First-principles data

formula; symmetry; system; experiment; method; result
LaNiGe2; Cmcm; -; -; DFT (r2SCAN); K_0 101 GPa
Al11 Bi1 O24 Se2 Sr8; #81; -; -; hybrid DFT (HSE06); V/N 18.1 Å3/atom
ordered Hf0.75Zr0.25O2 (11-2); #2; -; -; HSE06, as a correction to r2SCAN; "EA (HSE06) 2.33 eV; ionization potential from the HSE06 hybrid functional 7.90 eV"
Mg6 O8 V1; #225; -; -; r2SCANh; V/N 9.8 Å3/atom
Zr3GeSi; Cmmm; (221) surface; -; DFT (r2SCAN); surface energy per unit area 1.90 J m-2
Zn2GaO2N; Cmc21; interstitial Co; -; the study of a defect (r2SCAN, against HSE06's band edges); "E_f(defect) at E_F = (E_V + E_C)/2 for the most favorable chemical potentials 3.15 eV; interstitial formation energy at mid-gap (elemental reference) 2.50 eV"
Cu3Au-type HfIr3 (111); -; -; -; DFT (r2SCAN); surface energy per unit area 2.67 J m-2
Bi1 In1 O4; #65; -; -; hybrid DFT (HSE06); "theoretical minimum direct band gap 0.94 eV; theoretical E_g^SOC 0.99 eV; calculated density 8.12 g/cm^3; decomposition energy (negative if stable) 55 meV atom⁻¹"
beta-BiTaO4; -; -; band gap = 2.77 eV (powder, UV-visible diffuse reflectance), band gap = 3.06 eV (powder, UV-vis diffuse reflectance); hybrid DFT (HSE06); "theoretical minimum direct band gap 4.17 eV; theoretical E_g^SOC 3.78 eV"
rock salt VN; -; -; formation enthalpy = -218 kJ/mol (face centred cubic); DFT (r2SCAN); formation energy per atom -1.22 eV atom⁻¹
Ir1 Pt2; #164; interstitial hydrogen; -; DFT (r2SCAN); "single-atom hydrogen binding energy in the host -0.71 eV; ΔV on adding one H atom 4.0 Å3; H-induced change in net cell magnetic moment (one atom added) 0.00 μ_B"
Cd3 P3 Pr1; #194; -; -; DFT (r2SCAN); K_0 68 GPa